Crystal; Symmetry; System; observed; Theory; Result
NaHF2; R-3m; -; -; DFT (PBEsol); "elastic constant C33 94.95 GPa; elastic constant C44 6.09 GPa; Poisson's ratio (Hill average) 0.356; longitudinal speed of sound in a polycrystal 4.744 km/s; transverse speed of sound in a polycrystal 2.244 km/s; elastic Debye temperature 327.5 K"
Pd3Cu3Sn2; P-6m2; -; -; r2SCAN meta-GGA; "elastic constant C33 242.1 GPa; elastic constant C44 48.70 GPa; Poisson's ratio (Hill average) 0.357; longitudinal speed of sound in a polycrystal 4.451 km/s; transverse speed of sound in a polycrystal 2.100 km/s; elastic Debye temperature 284.2 K"
Y2InN3; P-3m1; -; -; DFT (PBE); "elastic constant C33 295.8 GPa; elastic constant C44 71.87 GPa; Poisson's ratio (Hill average) 0.268; longitudinal speed of sound in a polycrystal 6.455 km/s; transverse speed of sound in a polycrystal 3.636 km/s; elastic Debye temperature 498.1 K"
ZrTiNb2N4; I-4m2; -; -; DFT (PBEsol); "elastic constant C33 677.0 GPa; elastic constant C44 107.6 GPa; Poisson's ratio (Hill average) 0.278; longitudinal speed of sound in a polycrystal 8.334 km/s; transverse speed of sound in a polycrystal 4.618 km/s; elastic Debye temperature 698.2 K"
Mo2TaCN2; P3m1; -; -; DFT (PBEsol); "elastic constant C33 780.3 GPa; elastic constant C44 194.8 GPa; Drude plasma energy (mean over directions) 4.030 eV; Drude plasma energy (in the basal plane) 4.344 eV; Drude plasma energy (along c) 3.314 eV; resistivity times mean free path, ρλ (mean over directions) 13.35 10⁻¹⁶ Ω m²"
WSi3C4; P3m1; -; -; DFT (PBEsol); "elastic constant C33 526.6 GPa; elastic constant C44 109.0 GPa; Poisson's ratio (Hill average) 0.237; longitudinal speed of sound in a polycrystal 8.427 km/s; transverse speed of sound in a polycrystal 4.950 km/s; elastic Debye temperature 735.7 K"
Al3CuCo; P3m1; -; -; r2SCAN meta-GGA; "elastic constant C33 302.2 GPa; elastic constant C44 90.68 GPa; Drude plasma energy (mean over directions) 4.737 eV; Drude plasma energy (in the basal plane) 5.130 eV; Drude plasma energy (along c) 3.831 eV; resistivity times mean free path, ρλ (mean over directions) 15.65 10⁻¹⁶ Ω m²"
SrCd2Si2; I4/mmm; -; -; DFT (PBEsol); "elastic constant C33 92.07 GPa; elastic constant C44 33.27 GPa; Poisson's ratio (Hill average) 0.300; longitudinal speed of sound in a polycrystal 4.211 km/s; transverse speed of sound in a polycrystal 2.250 km/s; elastic Debye temperature 267.3 K"
yttrium orthovanadate (YVO4); I41/amd; -; "C33 313.7 GPa (zircon, 300 K, ultrasonic), C44 48.2 GPa (zircon, 300 K, ultrasonic); YVO4 (I41/amd): Poisson's ratio 0.33 (single crystal, Nd-doped)"; DFT (PBEsol); "elastic constant C33 316.1 GPa; elastic constant C44 45.87 GPa; Poisson's ratio (Hill average) 0.337; longitudinal speed of sound in a polycrystal 6.926 km/s; transverse speed of sound in a polycrystal 3.438 km/s; elastic Debye temperature 486.6 K"
zircon (ZrSiO4); -; at 5 GPa; ZrSiO4 (zircon, I41/amd) at ambient pressure: C33 490 GPa, C44 113.3 GPa, Poisson's ratio 0.25 (298 K), longitudinal speed of sound 8.935 km/s (single crystal, 298 K, Hill average from single-crystal elastic constants, ultrasonic pulse), transverse speed of sound 4.828 km/s (single crystal, 298 K, Hill average from single-crystal elastic constants, ultrasonic pulse), Debye temperature 725 K (from elastic constants); DFT (PBEsol); "elastic constant C33 490.6 GPa; elastic constant C44 107.4 GPa; Poisson's ratio (Hill average) 0.312; longitudinal speed of sound in a polycrystal 9.005 km/s; transverse speed of sound in a polycrystal 4.705 km/s; elastic Debye temperature 711.5 K"
BaHgO2; R-3m; -1% biaxial strain in the (0001) plane; -; DFT (PBEsol); "elastic constant C33 149.8 GPa; elastic constant C44 4.72 GPa; energy relative to the unstrained cell 1.100 meV/atom; mean in-plane stress, positive in tension -0.672 GPa; Poisson's ratio (Hill average) 0.402; longitudinal speed of sound in a polycrystal 3.243 km/s"
In2GaN3; P-3m1; -; -; DFT (PBEsol); "elastic constant C33 387.5 GPa; elastic constant C44 102.6 GPa; Poisson's ratio (Hill average) 0.288; longitudinal speed of sound in a polycrystal 6.223 km/s; transverse speed of sound in a polycrystal 3.398 km/s; elastic Debye temperature 499.6 K"
layered RhLiO2; -; -2% biaxial strain in the (0001) plane; -; DFT (PBEsol); "elastic constant C33 176.7 GPa; elastic constant C44 39.06 GPa; energy relative to the unstrained cell 7.408 meV/atom; mean in-plane stress, positive in tension -6.251 GPa; Poisson's ratio (Hill average) 0.336; longitudinal speed of sound in a polycrystal 5.744 km/s"
IrCuAl3; P3m1; -; -; r2SCAN meta-GGA; "elastic constant C33 329.7 GPa; elastic constant C44 77.96 GPa; Drude plasma energy (mean over directions) 5.192 eV; Drude plasma energy (in the basal plane) 5.672 eV; Drude plasma energy (along c) 4.067 eV; resistivity times mean free path, ρλ (mean over directions) 16.78 10⁻¹⁶ Ω m²"
hexagonal diamond Si; P63/mmc; at 2 GPa; "Si (Fd-3m) at ambient pressure: longitudinal speed of sound 8600 m/s, transverse speed of sound 5.5 km/s; Si (diamond cubic, Fd-3m) at ambient pressure: Poisson's ratio 0.28 (300 K, (100) orientation); Si (diamond, Fd-3m) at ambient pressure: Debye temperature 650 K (0 K)"; DFT (PBEsol); "elastic constant C33 222.8 GPa; elastic constant C44 46.93 GPa; Poisson's ratio (Hill average) 0.251; longitudinal speed of sound in a polycrystal 8.789 km/s; transverse speed of sound in a polycrystal 5.066 km/s; elastic Debye temperature 621.0 K"
α-beryllium sulfate; -; +2.4% biaxial strain in the (001) plane; -; DFT (PBEsol); "elastic constant C33 80.60 GPa; elastic constant C44 30.72 GPa; energy relative to the unstrained cell 1.472 meV/atom; mean in-plane stress, positive in tension 1.058 GPa; Poisson's ratio (Hill average) 0.100; longitudinal speed of sound in a polycrystal 5.482 km/s"
NbSiC2; P3m1; -; -; r2SCAN meta-GGA; "elastic constant C33 376.5 GPa; elastic constant C44 66.26 GPa; Drude plasma energy (mean over directions) 3.922 eV; Drude plasma energy (in the basal plane) 3.775 eV; Drude plasma energy (along c) 4.200 eV; resistivity times mean free path, ρλ (mean over directions) 10.85 10⁻¹⁶ Ω m²"
AlSrGeH; P3m1; -; -; DFT (PBEsol); "elastic constant C33 60.80 GPa; elastic constant C44 43.28 GPa; Poisson's ratio (Hill average) 0.181; longitudinal speed of sound in a polycrystal 5.106 km/s; transverse speed of sound in a polycrystal 3.186 km/s; elastic Debye temperature 393.6 K"
PtRu5; R32; -; -; DFT (PBEsol); "elastic constant C33 670.8 GPa; elastic constant C44 149.8 GPa; Drude plasma energy (mean over directions) 5.884 eV; Drude plasma energy (in the basal plane) 5.468 eV; Drude plasma energy (along c) 6.640 eV; resistivity times mean free path, ρλ (mean over directions) 7.456 10⁻¹⁶ Ω m²"
rosiaite-type lead metaantimonate; -; -; -; DFT (PBEsol); "elastic constant C33 102.3 GPa; elastic constant C44 40.49 GPa; Poisson's ratio (Hill average) 0.305; longitudinal speed of sound in a polycrystal 4.880 km/s; transverse speed of sound in a polycrystal 2.586 km/s; elastic Debye temperature 351.3 K"
RuTaN; P4/nmm; -; -; DFT (PBEsol); "elastic constant C33 466.1 GPa; elastic constant C44 144.6 GPa; Poisson's ratio (Hill average) 0.280; longitudinal speed of sound in a polycrystal 6.246 km/s; transverse speed of sound in a polycrystal 3.454 km/s; elastic Debye temperature 503.4 K"
α-cristobalite SiO2; P41212; at 3 GPa; "SiO2 (P41212) at ambient pressure: C33 42.4 GPa (single crystal, Brillouin scattering), C44 67.2 GPa (single crystal, Brillouin scattering); SiO2 (P43212) at ambient pressure: Poisson's ratio -0.164 (Hill average of Brillouin-scattering elastic constants); SiO2 (amorphous) at ambient pressure: transverse speed of sound 3.76 km/s; SiO2 (cristobalite, P41212) at ambient pressure: Debye temperature 475 K (low-temperature limit); SiO2 (quartz, P3121) at ambient pressure: longitudinal speed of sound 5970 m/s (mean over crystal orientations)"; DFT (PBEsol); "elastic constant C33 53.87 GPa; elastic constant C44 67.72 GPa; Poisson's ratio (Hill average) -0.007; longitudinal speed of sound in a polycrystal 5.384 km/s; transverse speed of sound in a polycrystal 3.820 km/s; elastic Debye temperature 530.0 K"
K4CdSb2; R-3m; -; -; DFT (PBEsol); "elastic constant C33 34.10 GPa; elastic constant C44 3.21 GPa; Poisson's ratio (Hill average) 0.305; longitudinal speed of sound in a polycrystal 2.792 km/s; transverse speed of sound in a polycrystal 1.479 km/s; elastic Debye temperature 140.5 K"
InGaPAs; R3m; -; -; DFT (PBEsol); "elastic constant C33 133.9 GPa; elastic constant C44 32.09 GPa; Poisson's ratio (Hill average) 0.271; Vickers hardness (empirical estimate) 5.510 GPa; longitudinal speed of sound in a polycrystal 4.808 km/s; transverse speed of sound in a polycrystal 2.697 km/s"
tetragonal germania; -; -; C33 599.4 GPa (single crystal, ultrasonics), C44 161.5 GPa (rutile structure, 298 K), Poisson's ratio 0.26 (tetragonal), longitudinal speed of sound 8.56 km/s (rutile, 293 K, Hill average of single-crystal elastic constants, ultrasonic pulse), transverse speed of sound 4.9 km/s (rutile, 298 K), Debye temperature 870 K (tetragonal); DFT (PBEsol); "elastic constant C33 534.1 GPa; elastic constant C44 140.8 GPa; Poisson's ratio (Hill average) 0.260; longitudinal speed of sound in a polycrystal 8.111 km/s; transverse speed of sound in a polycrystal 4.622 km/s; elastic Debye temperature 723.6 K"
TlNaO2; R-3m; -; -; DFT (PBEsol); "elastic constant C33 115.9 GPa; elastic constant C44 35.01 GPa; Poisson's ratio (Hill average) 0.286; longitudinal speed of sound in a polycrystal 4.195 km/s; transverse speed of sound in a polycrystal 2.295 km/s; elastic Debye temperature 320.0 K"
HfSiC2; P3m1; -0.8% biaxial strain in the (0001) plane; -; DFT (PBEsol); "elastic constant C33 254.7 GPa; elastic constant C44 36.27 GPa; energy relative to the unstrained cell 1.389 meV/atom; mean in-plane stress, positive in tension -1.975 GPa; Poisson's ratio (Hill average) 0.349; longitudinal speed of sound in a polycrystal 5.868 km/s"
potassium lutetium sulfide (KLuS2); R-3m; -; -; DFT (PBEsol); "elastic constant C33 85.10 GPa; elastic constant C44 30.84 GPa; Poisson's ratio (Hill average) 0.231; longitudinal speed of sound in a polycrystal 4.380 km/s; transverse speed of sound in a polycrystal 2.592 km/s; elastic Debye temperature 296.3 K"
delafossite CuLaO2; -; -; -; DFT (PBEsol); "elastic constant C33 205.1 GPa; elastic constant C44 10.67 GPa; Poisson's ratio (Hill average) 0.387; longitudinal speed of sound in a polycrystal 5.150 km/s; transverse speed of sound in a polycrystal 2.212 km/s; elastic Debye temperature 285.6 K"
Al5CuMoW; P4/mmm; -; -; r2SCAN meta-GGA; "elastic constant C33 329.2 GPa; elastic constant C44 118.0 GPa; Poisson's ratio (Hill average) 0.214; longitudinal speed of sound in a polycrystal 6.792 km/s; transverse speed of sound in a polycrystal 4.095 km/s; elastic Debye temperature 553.1 K"
BaMg2Sb2; P-3m1; -; -; DFT (PBEsol); "elastic constant C33 68.15 GPa; elastic constant C44 29.10 GPa; Poisson's ratio (Hill average) 0.232; longitudinal speed of sound in a polycrystal 4.052 km/s; transverse speed of sound in a polycrystal 2.392 km/s; elastic Debye temperature 249.5 K"
zircon-type lanthanum phosphate; -; -; LaPO4 (monazite, P21/c): Poisson's ratio 0.28; DFT (PBEsol); "elastic constant C33 314.6 GPa; elastic constant C44 46.38 GPa; Poisson's ratio (Hill average) 0.362; longitudinal speed of sound in a polycrystal 6.052 km/s; transverse speed of sound in a polycrystal 2.813 km/s; elastic Debye temperature 395.3 K"